DFT results

| Crystal | Space group | Case | Method | Result | expt. |
|---|---|---|---|---|---|
| cubic LaYAl4 | F-43m | - | r²SCAN | intrinsic (phonon-limited) resistivity along the easy transport direction at 300 K 68.35 micro-ohm cm | - |
| alpha-titanium aluminum carbide 312 | - | - | PBEsol | intrinsic (phonon-limited) resistivity along the easy transport direction at 300 K 11.85 micro-ohm cm; electrical resistivity anisotropy ratio (max/min) 5.20; ρph(77 K) from Ziman's resistivity formula 1.00 micro-ohm cm; phonon-limited temperature coefficient of resistivity α (300 K) 0.458 % per K; Drude relaxation time at 300 K 27.7 fs; DFT-PBEsol intraband plasma frequency 3.30 eV | - |
| LaSc2S4 | Cmcm | - | r²SCAN | intrinsic (phonon-limited) resistivity along the easy transport direction at 300 K 41.39 micro-ohm cm | - |
| monoclinic Nb2As3 | C2/m | spin-orbit: if heavy | r²SCAN | intrinsic (phonon-limited) resistivity along the easy transport direction at 300 K 61.50 micro-ohm cm; electrical resistivity anisotropy ratio (max/min) 2.70; electrical resistivity due to phonon scattering at 77 K in the Ziman approximation, using r2SCAN with any correction for spin-orbit interaction 13.75 micro-ohm cm; relative increase in electron-phonon resistivity with temperature at 300 K in r²SCAN (spin-orbit correction included, if any) 0.364 % per K; r2SCAN Drude scattering time τ of electrons at 300 K, including any SOC correction 8.7 fs; bare plasma frequency from the r2SCAN functional, after any correction for spin-orbit effects 2.51 eV | - |
| ScTi4N5 | I4/m | - | PBEsol | intrinsic (phonon-limited) resistivity along the easy transport direction at 300 K 17.51 micro-ohm cm; electrical resistivity anisotropy ratio (max/min) 1.03; ρph(77 K) from Ziman's resistivity formula 1.11 micro-ohm cm; phonon-limited temperature coefficient of resistivity α (300 K) 0.457 % per K; Drude relaxation time at 300 K 6.7 fs; DFT-PBEsol intraband plasma frequency 6.42 eV | - |
| cubic Ti2MnBe | Fm-3m | - | r²SCAN | intrinsic (phonon-limited) resistivity along the easy transport direction at 300 K 27.56 micro-ohm cm | - |
| trigonal LaMgNi2Ge2 | P-3m1 | - | r²SCAN | intrinsic (phonon-limited) resistivity along the easy transport direction at 300 K 38.64 micro-ohm cm | - |
| full-Heusler Co2FeAl | - | - | PBEsol | intrinsic (phonon-limited) resistivity along the easy transport direction at 300 K 5.35 micro-ohm cm; mean current spin polarization ⟨P⟩ (e-ph scattering only) 70 %; magnitude of the mean phonon-limited current spin polarization 70 %; maximum spin polarization of the phonon-limited current over all directions 70 % | - |
| tetragonal Zr2MoSi2 | P4/mbm | - | r²SCAN | intrinsic (phonon-limited) resistivity along the easy transport direction at 300 K 41.42 micro-ohm cm | - |
| MgZr5Ru6 | Immm | - | r²SCAN | intrinsic (phonon-limited) resistivity along the easy transport direction at 300 K 5.31 micro-ohm cm | - |
| orthorhombic Ti3B4 | Immm | - | r²SCAN | intrinsic (phonon-limited) resistivity along the easy transport direction at 300 K 8.40 micro-ohm cm | - |
| trigonal KYCu2P2 | P-3m1 | - | PBEsol | intrinsic (phonon-limited) resistivity along the easy transport direction at 300 K 30.66 micro-ohm cm; electrical resistivity anisotropy ratio (max/min) 97.32; ρph(77 K) from Ziman's resistivity formula 5.91 micro-ohm cm; phonon-limited temperature coefficient of resistivity α (300 K) 0.378 % per K; Drude relaxation time at 300 K 20.6 fs; DFT-PBEsol intraband plasma frequency 2.28 eV | - |
| hexagonal YPd2In | P63/mmc | - | r²SCAN | intrinsic (phonon-limited) resistivity along the easy transport direction at 300 K 13.83 micro-ohm cm | - |
| cubic Zr3Al3C | Fd-3m | - | PBEsol | intrinsic (phonon-limited) resistivity along the easy transport direction at 300 K 144.84 micro-ohm cm; electrical resistivity anisotropy ratio (max/min) 1.00; ρph(77 K) from Ziman's resistivity formula 18.80 micro-ohm cm; phonon-limited temperature coefficient of resistivity α (300 K) 0.385 % per K; Drude relaxation time at 300 K 7.3 fs; DFT-PBEsol intraband plasma frequency 2.15 eV | - |
| Sc6GeS5 | C2/m | - | r²SCAN | intrinsic (phonon-limited) resistivity along the easy transport direction at 300 K 23.87 micro-ohm cm | - |
| V6Mo5Rh | Immm | - | r²SCAN | intrinsic (phonon-limited) resistivity along the easy transport direction at 300 K 9.66 micro-ohm cm | - |
| YRhSn | P-62m | - | PBEsol | intrinsic (phonon-limited) resistivity along the easy transport direction at 300 K 39.87 micro-ohm cm; electrical resistivity anisotropy ratio (max/min) 1.91; ρph(77 K) from Ziman's resistivity formula 12.58 micro-ohm cm; phonon-limited temperature coefficient of resistivity α (300 K) 0.343 % per K; Drude relaxation time at 300 K 7.6 fs; DFT-PBEsol intraband plasma frequency 3.33 eV | - |
| tetragonal La3Ta2N6 | I4/mmm | - | r²SCAN | intrinsic (phonon-limited) resistivity along the easy transport direction at 300 K 34.20 micro-ohm cm | - |
| HfTi3N2 | Amm2 | - | r²SCAN | intrinsic (phonon-limited) resistivity along the easy transport direction at 300 K 15.31 micro-ohm cm | - |
| hexagonal YMgAg | P-62m | - | r²SCAN | intrinsic (phonon-limited) resistivity along the easy transport direction at 300 K 22.95 micro-ohm cm | - |
| orthorhombic LaNiIn4 | Cmcm | - | r²SCAN | intrinsic (phonon-limited) resistivity along the easy transport direction at 300 K 16.98 micro-ohm cm | - |
| tetragonal La3V2N6 | I4/mmm | - | PBEsol | intrinsic (phonon-limited) resistivity along the easy transport direction at 300 K 48.39 micro-ohm cm; electrical resistivity anisotropy ratio (max/min) 15.82; ρph(77 K) from Ziman's resistivity formula 5.70 micro-ohm cm; phonon-limited temperature coefficient of resistivity α (300 K) 0.445 % per K; Drude relaxation time at 300 K 10.0 fs; DFT-PBEsol intraband plasma frequency 2.64 eV | - |
| hexagonal Ti3SiN2 | P63/mmc | - | PBEsol | intrinsic (phonon-limited) resistivity along the easy transport direction at 300 K 42.06 micro-ohm cm; electrical resistivity anisotropy ratio (max/min) 1.27; ρph(77 K) from Ziman's resistivity formula 3.05 micro-ohm cm; phonon-limited temperature coefficient of resistivity α (300 K) 0.457 % per K; Drude relaxation time at 300 K 10.9 fs; DFT-PBEsol intraband plasma frequency 3.14 eV | - |
| orthorhombic Ca3Pd2Zn9 | Immm | - | r²SCAN | intrinsic (phonon-limited) resistivity along the easy transport direction at 300 K 17.29 micro-ohm cm | - |
| rocksalt yttrium arsenide | - | - | PBEsol | intrinsic (phonon-limited) resistivity along the easy transport direction at 300 K 20.85 micro-ohm cm; electrical resistivity anisotropy ratio (max/min) 1.00; ρph(77 K) from Ziman's resistivity formula 2.58 micro-ohm cm; phonon-limited temperature coefficient of resistivity α (300 K) 0.373 % per K; Drude relaxation time at 300 K 36.1 fs; DFT-PBEsol intraband plasma frequency 2.55 eV | - |
| orthorhombic LaYPd4 | Cmcm | - | r²SCAN | intrinsic (phonon-limited) resistivity along the easy transport direction at 300 K 15.82 micro-ohm cm | - |
| C49 hafnium disilicide | Cmcm | - | PBEsol | intrinsic (phonon-limited) resistivity along the easy transport direction at 300 K 11.56 micro-ohm cm; electrical resistivity anisotropy ratio (max/min) 2.99; ρph(77 K) from Ziman's resistivity formula 1.69 micro-ohm cm; phonon-limited temperature coefficient of resistivity α (300 K) 0.402 % per K; Drude relaxation time at 300 K 21.1 fs; DFT-PBEsol intraband plasma frequency 3.81 eV | plasma energy 1.5 eV (Drude parameters from optical data collated by Nava et al.) |
| β-divanadium nitride | - | - | PBEsol | intrinsic (phonon-limited) resistivity along the easy transport direction at 300 K 23.91 micro-ohm cm; electrical resistivity anisotropy ratio (max/min) 1.42; ρph(77 K) from Ziman's resistivity formula 2.51 micro-ohm cm; phonon-limited temperature coefficient of resistivity α (300 K) 0.413 % per K; Drude relaxation time at 300 K 12.7 fs; DFT-PBEsol intraband plasma frequency 3.59 eV | - |
| monoclinic Ta2Nb2C3 | C2/m | - | PBEsol | intrinsic (phonon-limited) resistivity along the easy transport direction at 300 K 18.30 micro-ohm cm; electrical resistivity anisotropy ratio (max/min) 1.18; ρph(77 K) from Ziman's resistivity formula 2.08 micro-ohm cm; phonon-limited temperature coefficient of resistivity α (300 K) 0.433 % per K; Drude relaxation time at 300 K 13.4 fs; DFT-PBEsol intraband plasma frequency 4.31 eV | - |
| orthorhombic Zr3TlO | Cmcm | - | PBEsol | intrinsic (phonon-limited) resistivity along the easy transport direction at 300 K 29.69 micro-ohm cm; electrical resistivity anisotropy ratio (max/min) 3.35; ρph(77 K) from Ziman's resistivity formula 8.85 micro-ohm cm; phonon-limited temperature coefficient of resistivity α (300 K) 0.368 % per K; Drude relaxation time at 300 K 9.5 fs; DFT-PBEsol intraband plasma frequency 3.04 eV | - |
| tetragonal Ti2NbSb | P4/mmm | - | PBEsol | intrinsic (phonon-limited) resistivity along the easy transport direction at 300 K 20.68 micro-ohm cm; electrical resistivity anisotropy ratio (max/min) 1.39; ρph(77 K) from Ziman's resistivity formula 2.95 micro-ohm cm; phonon-limited temperature coefficient of resistivity α (300 K) 0.380 % per K; Drude relaxation time at 300 K 12.6 fs; DFT-PBEsol intraband plasma frequency 3.90 eV | - |
| SmAg2Ge2 | I4/mmm | - | r²SCAN | intrinsic (phonon-limited) resistivity along the easy transport direction at 300 K 15.11 micro-ohm cm | - |